{"formula": "CoNi2Au6Ga6", "sg": "R3", "xc": "PET-OMat-S (machine-learned potential)", "aggregate shear-wave velocity VS [km s⁻¹]": 1.132, "elastic-constant Debye temperature TD [K]": 148.5}
{"formula": "NbS2 (niobium disulfide)", "sg": "R-3m", "lab value": "NbS2 (phase not stated): formation enthalpy -356 kJ/mol (298.15 K)", "xc": "rev-vdW-DF2", "formation energy per atom [eV atom⁻¹]": -1.2}
{"formula": "Ti4AuGa3", "sg": "P4/mmm", "xc": "SCAN+rVV10", "remark": "doubtful: the cell may not be fully relaxed", "mean atomic volume [Å3/atom]": 15}
{"formula": "(110) Sr2Ca surface", "sg": "I4/mmm", "case": "thickness t = 11.6 Å", "xc": "r2SCAN", "mean nearest-neighbour distance [Å]": 3.999, "film thickness t from the outermost nuclear positions [Å]": 8.974, "min. internuclear distance [Å]": 3.926}
{"formula": "(110) antifluorite lithium sulfide surface", "sg": "Fm-3m", "case": "thickness t = 8.0 Å", "xc": "HSE06@PBE", "calculated band gap Eg [eV]": 4.5}
{"formula": "Al3B5N5P3", "sg": "Cm", "xc": "PET-MAD-S 1.6+D3(BJ) (machine-learned potential)", "lowest zone-center optical phonon frequency (negative if imaginary) [cm-1]": 79.47}
{"formula": "Ba5Ca", "sg": "P-62m", "xc": "PET-OMAD-S (machine-learned potential)", "mean atomic volume [Å3/atom]": 55}
{"formula": "YPdZn", "sg": "P-62m", "xc": "HSE06", "electronic density of states near the Fermi level (within about 0.2 eV) [states/eV per atom]": 0.612}
{"formula": "(100) Cs5F4Cl surface", "sg": "C2/m", "case": "thickness t = 12.5 Å", "xc": "HSE06", "calculated lowest direct band-gap energy E_dir [eV]": 4.879}
{"formula": "TiCu4ZnAl2", "sg": "P4/mmm", "case": "neutral Al-on-Zn antisite, 32-atom cell, from the pure elements", "xc": "PBEsol", "E_f [eV]": -0.3}
{"formula": "(10-11) trigonal lithium hexafluorozirconate surface", "case": "thickness t = 12.6 Å", "xc": "PBEsol", "E_surf [J/m^2]": 0.4}
{"formula": "TiMnSb", "sg": "Pnma", "xc": "LDA", "remark": "doubtful", "calculated band gap Eg [eV]": 0.0}
{"formula": "YSc5InN7", "sg": "R3m", "case": "neutral nitrogen vacancy (V_N) (site 2 of 7), 42-atom supercell", "xc": "HSE06", "calculated energy gap between occupied and unoccupied states [eV]": 0.000}
{"formula": "Ag3Zn3Al2", "sg": "C2/m", "xc": "SCAN+rVV10", "remark": "doubtful: it includes the strain energy of another functional's geometry", "formation energy per atom [eV atom⁻¹]": 0.0}
{"formula": "LaCu2GeSi", "sg": "I4mm", "case": "neutral Si vacancy, 25-atom cell, from the pure elements", "xc": "HSE06", "remark": "doubtful: it includes the strain energy of another functional's geometry", "E_f [eV]": 2.2}
{"formula": "WMoPt4", "sg": "P4/mmm", "xc": "r2SCAN", "lattice parameter a [Å]": 2.766, "cell parameter along the c axis [Å]": 11.98, "ρ [g/cm³]": 19.21, "mean nearest-neighbour distance [Å]": 2.732, "min. internuclear distance [Å]": 2.732}
{"formula": "FeC6Sn2N6", "sg": "P-3", "case": "nanosheet, 1L", "xc": "r²SCAN+D3(BJ)", "IP [eV]": 5.7}
{"formula": "Ca4Pd2N", "sg": "I4/mmm", "case": "hydrogen on the nitrogen site (H_N), site fraction 1/5", "xc": "r2SCAN", "ΔE_sub [eV]": 0.8}
{"formula": "ordered Hg0.5Zn0.5S", "case": "(100) slab, about 10 Å thick, orientation given in the ordered crystal's axes, with tellurium in place of the outermost sulfur", "xc": "HISS+SOC", "calculated lowest direct band-gap energy E_dir [eV]": 2.508}
{"formula": "ordered Mg0.5Cd0.5S0.5Se0.5", "sg": "P3m1", "case": "arsenic on the sulfur site (As_S) (next to 3 Cd and 1 Mg), site fraction 1/8", "xc": "PBEsol", "ΔE_sub [eV]": 2.6}
{"formula": "FeAl3", "sg": "P42/mnm", "case": "(001) surface, 12.6 Å film", "xc": "PBEsol", "electron affinity χ [eV]": 3.8}
{"formula": "TlSe-type KInS2", "sg": "I4/mcm", "lab value": "KInS2 (C2/c): volume 27.91 Å³/atom (diffraction)", "xc": "r²SCAN+SOC", "mean atomic volume [Å3/atom]": 26}
{"formula": "CaCoPdGe2", "sg": "I-4m2", "case": "neutral cobalt vacancy (V_Co), 25-atom supercell, elemental reference states", "xc": "HSE06", "remark": "doubtful: it includes the strain energy of another functional's geometry", "E_f [eV]": 1.2}
{"formula": "NaGeSb", "sg": "P63mc", "case": "(10-10) surface, 3.5 Å film", "xc": "HSE06", "IP [eV]": 4.9}